Crystal	Space group	Case	Functional	Remark	Result	expt.
Bi<sub>2</sub>SnMg(101) surface	I-42d	-	r²SCAN+rVV10	-	surface energy σ 0.5 J/m2	-
PmAg3Te3	R-3	(10-11) surface	r²SCAN+rVV10	-	surface energy σ 0.5 J/m2	-
Zn16Si16Sb31As	C2	(10-1) surface	r2SCAN	-	surface energy σ 0.8 J/m2	-
CdAg<sub>2</sub>SiTeS<sub>3</sub>	Cm	-	G0W0 with spin-orbit coupling	-	calculated VBM–CBM gap 1.7 eV	-
Ba16Mn7VO32	Cm	-	r²SCANh	-	E<sub>form</sub> -2.7 eV per atom	-
GaBi<sub>7</sub>Ge<sub>8</sub>Te<sub>20</sub>	P3m1	-	r²SCAN+D4	-	calculated VBM–CBM gap 0.8 eV	-
Co<sub>4</sub>CaO<sub>8</sub>	C2/m	-	r²SCAN+U	-	maximum local magnetic moment 1.02 μ_B; magnetisation μ<sub>0M</sub> 0.00 T; FM stabilisation energy against the most favourable competing order -20 meV per magnetic atom	-
Ni<sub>15</sub>Sr<sub>2</sub>Li<sub>2</sub>(10-11) surface	R-3m	-	r2SCAN	-	workfunction 3.4 eV	-
Sc3S	Cmcm	-	r2SCAN	the magnetic order is undecided	magnetic moment per atom 0.0 μB/atom	-
ordered SnTe<sub>0.75</sub>S<sub>0.25</sub>(10-1) surface	P2/c	-	the study of adsorption in HSE06+D4 (starting from r²SCAN+rVV10's structures)	-	ΔE_O* (HSE06+D4) 1.53 eV; ΔE_S* (HSE06+D4) 0.33 eV; HSE06+D4 adsorption energy difference (O minus S) 1.198 eV	-
CdC<sub>4</sub>N<sub>2</sub>H<sub>10</sub>Cl<sub>4</sub>F<sub>6</sub>	C2/c	-	HSE06	-	calculated VBM–CBM gap 5.2 eV	-
Zr4ZnSi	P4/mcc	(001) surface	r2SCAN	-	workfunction 4.2 eV	-
SrPdSn3	I4mm	-	r2SCAN	-	V/N 26 Å³ per atom	volume = 25.77 Å³/atom (diffraction)
Zn<sub>2</sub>IrBa(100) surface	Cmcm	-	the study of adsorption in HSE06+D4 (starting from r²SCAN's structures)	-	ΔE_C* (HSE06+D4) 3.03 eV; ΔE_O* (HSE06+D4) -1.10 eV; HSE06+D4 adsorption energy difference (C minus O) 4.124 eV	-
olivine magnesium orthosilicate	-	-	HSE06	-	calculated minimum vertical gap between the valence and conduction bands 6.73 eV	band gap = 8.4 eV (forsterite, single crystal)
ordered ZnSe<sub>0.2</sub>S<sub>0.8</sub>	I-4m2	-	r2SCAN	-	hydrogenic donor binding energy 35.0 meV; a<sub>B</sub>* of a hydrogen-like donor 23.5 Å; static permittivity ε<sub>s</sub> in the screened Coulomb potential of a point charge 8.7	-
NbLi<sub>7</sub>O<sub>6</sub>	P1	-	HSE06	-	calculated minimum vertical gap between the valence and conduction bands 5.72 eV; calculated E<sub>g</sub>^SOC 5.50 eV; D<sub>calc</sub> 3.17 g/cm3; energy above the convex hull of competing phases 20 meV/atom	-
Rh<sub>15</sub>NiMn<sub>16</sub>Si<sub>16</sub>	Cm	-	r2SCAN	-	V/N 14 Å³ per atom	-
MnCu<sub>2</sub>GeTe<sub>4</sub>	I-42m	-	r2SCAN	-	V/N 28 Å³ per atom	-
ScAlB4	Cmmm	-	r²SCAN+rVV10	-	surface energy for the energetically favored orientation and termination 2.13 J/m2; work function of the most stable termination of the lowest-energy surface 4.42 eV	-
zinc aluminum telluride (ZnAl<sub>2</sub>Te<sub>4</sub>)	I-42m	-	r²SCAN+rVV10	-	magnetic moment per atom 0.0 μB/atom	-
AlKTe<sub>2</sub>	I4/mcm	-	r²SCAN+rVV10	-	calculated VBM–CBM gap 2.1 eV	-
Cd4MnTeSe4	I-4	-	r²SCAN+rVV10	-	V/N 29 Å³ per atom	-
Ta<sub>3</sub>HfC<sub>4</sub>	Pm-3m	-	LDA	-	incompressibility 336 GPa	-
KTlCO3	P-3m1	-	r²SCAN+rVV10	-	magnetic moment per atom 0.0 μB/atom	-
Co<sub>2</sub>Sm<sub>3</sub>Ge<sub>3</sub>(041) surface	Cmcm	non-spin-polarized	PBEsol	-	surface energy σ 1.1 J/m2	-
Tc<sub>2</sub>HfSb(110) surface	Fm-3m	-	r²SCAN+rVV10	-	surface energy σ 2.3 J/m2	-
barite-type barium manganate	-	double counting: following, kelvin: 600	r²SCAN+DMFT at 600 K, paramagnetic	-	gap in the paramagnetic DMFT spectral function 0.0 eV; largest screened local moment along one axis from paramagnetic DMFT 0.87 μ_B; maximum DMFT instantaneous local moment √⟨m_z²⟩ 1.88 μ_B	-
HgRb<sub>4</sub>P<sub>2</sub>(0001) surface	R-3m	-	r2SCAN	-	valence band maximum below the vacuum level 2.1 eV	-
Ga<sub>5</sub>Ba<sub>6</sub>N(10-14) surface	R-3c	-	r2SCAN	on (10−14), N next to Ba, H to Ba and Ga	r2SCAN activation energy for dissociation of adsorbed NH<sub>3</sub> 0.65 eV; adsorption energy ΔE<sub>ads</sub> of NH<sub>3</sub> dissociated into neighboring fragments, calculated with r2SCAN -1.34 eV; energy of the NH<sub>3</sub> dissociation transition state with the r2SCAN functional -0.008 eV	-
Pb<sub>2</sub>TeCl<sub>2</sub>	P-3m1	-	r²SCAN+rVV10	-	V/N 31 Å³ per atom	-
Bi<sub>2</sub>Ba<sub>2</sub>O<sub>5</sub>(100) surface	P2<sub>1</sub>/m	-	r2SCAN	-	valence band maximum below the vacuum level 5.1 eV	-